Computed values

| formula | space group | system | experiment | functional | result |
|---|---|---|---|---|---|
| BN | F-43m | (110) surface, 3.8 Å film | - | HSEsol | E_vac − E_VBM 7.16 eV |
| Ge₅C₃ | P-43m | - | - | revPBE | maximum zone-centre vibrational frequency of the computational cell 566.5 cm⁻¹ |
| GaInSb₂ | P3m1 | - | - | GGA-PBEsol | mean atomic volume 31.6 Å3/atom |
| PbFI | P4/nmm | sheet, 2 layers | - | GGA-PBEsol | calculated band-gap energy 2.01 eV |
| Hg₂STe | R3m | (11-20) surface plane, 8.7 Å thick | - | DFT-LDA | conduction band minimum below the vacuum level 4.67 eV |
| hcp Cu | P63/mmc | - | - | revPBE | near-Fermi-level density of states (DOS, window half-width ≈ 0.2 eV) 0.324 states/eV per atom; mean Fermi velocity ⟨vF⟩ 9.950 10⁵ m/s |
| Zn₄Mg₂S₃Te₃ | P3m1 | point defect V_Te⁰ (site 3 of 3), 36-atom host supercell | - | mBJ | calculated largest gap near EF 1.681 eV; calculated energy gap between occupied and unoccupied states 1.681 eV |
| GaIn₂B₃N₃P₃ | P31m | - | - | GGA-PBE | a 5.752 Å; length of lattice vector c 5.608 Å |
| Zn₂SeS | P3m1 | (11-20) surface plane, 5.8 Å thick | - | GGA-PBEsol | calculated band-gap energy 2.53 eV |
| B3N2P | R32 | O substituting for N (site 2 of 2), 1 in 12 | - | PBE+D3(BJ) | a 4.416 Å; length of lattice vector c 26.39 Å; average bond length at the dopant site (3 nearest neighbors) 1.474 Å; relative change in volume per atom -0.396 % |
| calcium dicarbide-II | - | - | CaC2 (P-1): volume 16.32 Å³/atom (diffraction) | r²SCAN | mean atomic volume 16.2 Å3/atom |
| zinc aluminum sulfide | Fd-3m | point defect V_Al⁰, 28 atoms per supercell, pure elements as reference | - | DFT-LDA | E_f 6.42 eV |
| ZnAgMg₂ | Fm-3m | (110) surface plane, 14.1 Å thick | - | GGA-PBE | mean distance to the closest neighbouring atom 2.862 Å; film thickness (nucleus to nucleus) 12.05 Å; minimum nearest-neighbour distance 2.840 Å |
| ZrTi3Nb2N6 | P4/mmm | C substituting for N (next to 6 Ti), 16.7% C | - | LDA+SOC | near-Fermi-level density of states (DOS, window half-width ≈ 0.4 eV) 0.402 states/eV per atom |
| RhTi | P-6m2 | (11-20) surface plane, 10.0 Å thick | bulk RhTi (phase not stated): band gap 0 eV (a metal, no gap) | revPBE | calculated band-gap energy 0.00 eV |
| Sn₂GeSi | P-4m2 | - | - | PET-MAD-S 1.6 (machine-learned potential) | enthalpy of formation 0.09 eV atom⁻¹ |